formula; symmetry; case; theory; remark; atomic volume [Å^3/atom]; lab value
BaCu2Si2N; I4/mmm; -; HSE06; -; 16.7; -
3R beta-CuCNS; -; -1% uniaxial strain along [11-20]; MACE-MPA-0 (machine-learned potential); -; 17.9; unstrained CuCNS (Pbca): volume 16.53 Å³/atom (diffraction)
Ba2N2H; C2/c; +2% biaxial strain in the (001) plane; PBEsol; -; 20.3; -
YScIn2N4; Cmmm; -; r²SCAN; -; 12.8; -
NO2; P-1; at 2 GPa; rVV10; -; 11.6; NO2 (P21/c) at ambient pressure: volume 13.54 Å³/atom (228 K, diffraction)
MgV2O6; C2/m; -0.8% biaxial strain in the (001) plane; PET-MAD-S 1.6+D3(BJ) (machine-learned potential); -; 12.5; unstrained MgV2O6 (C2/m): volume 11.28 Å³/atom (diffraction)
BaMgTe2; P4/mmm; -; PET-OMAD-S (machine-learned potential); -; 35.3; -
ilmenite ZnSnO3; -; -; SevenNet-l3i5 (machine-learned potential); -; 11.9; -
Ba2SrIn2O6; C2/m; -; PBEsol; -; 18.6; -
Ba2GeO4; Fddd; -; rigid-ion Morse (force field); -; 18.9; -
Ga6P2As3Sb; P-4m2; +2% biaxial strain in the (001) plane; PBEsol; -; 23.1; -
NaBaAgVSe4; I-4; -; PET-OMat-S (machine-learned potential); -; 28.2; -
BaSr2O3; Immm; -; HSE06; -; 18.5; -
2H β-GaSe; -; -1.5% uniaxial strain along [1-100]; PET-OMat-S+D3(BJ) (machine-learned potential); -; 24.3; unstrained GaSe (P63/mmc): volume 24.24 Å³/atom (diffraction)
CeFeGe3; I4mm; -2% uniaxial strain along [001]; PBEsol; -; 17.4; -
LaYCu2Ga2; P-3m1; -; r²SCAN; -; 20.7; -
high-pressure delta-V2O5; -; -; PET-OMat-S (machine-learned potential); -; 10.7; V2O5 (Pmmn): volume 12.91 Å³/atom (diffraction)
Ti2CGe MAX phase; -; -; HSE03; -; 13.1; -
InGaY4P6; Cm; -; MACE-MPA-0 (machine-learned potential); -; 26.4; -
RuNiCu2Al4; Pmmm; -; SevenNet-l3i5 (machine-learned potential); -; 13.1; -
Mg4RhPd2Au; R-3m; -1% uniaxial strain along [0001]; r2SCAN+SOC; -; 15.7; -
SrMg2Sn2; I4/mmm; -1.2% uniaxial strain along [110]; HSE06; -; 28.1; -
Cs2CaI2Cl2; I4/mmm; -; PBEsol; -; 44.9; -
B1 TlCl; -; -; LDA; -; 29.8; TlCl (Pm-3m): volume 29.68 Å³/atom (diffraction)
Mg2HgGe; Fm-3m; -; B1WC; -; 19.6; -
CaZn2Ge2; C2/m; -; r²SCAN; -; 19.1; CaZn2Ge2 (I4/mmm): volume 19.23 Å³/atom (diffraction)
SiSSe; Ima2; -; LDA; doubtful: it relaxed to a cell whose proportions differ from the given one's by over 8%; 24.7; -
TiTaSi3C5; P3m1; -; SevenNet-0 (machine-learned potential); -; 11.6; -
Sc2ZnAl3; R-3m; -0.75% biaxial strain in the (0001) plane; HSE06; -; 17.6; -
In4SbPBi2; I-4; -; r²SCAN; -; 34.1; -
Y2PdSi; Amm2; -; PET-OMAD-S (machine-learned potential); -; 21.8; -
K3VSe4; I-43m; -; rVV10; -; 30.6; -